Calculated properties

Q: What does PBEsol give for the B2 RbCl(110) surface (d_slab = 16.5 Å)?
A: The electron affinity χ is 1.14 eV.
As measured, RbCl (Fm-3m) has an electron affinity of 0.5 eV (film, photoelectric yield with synchrotron radiation).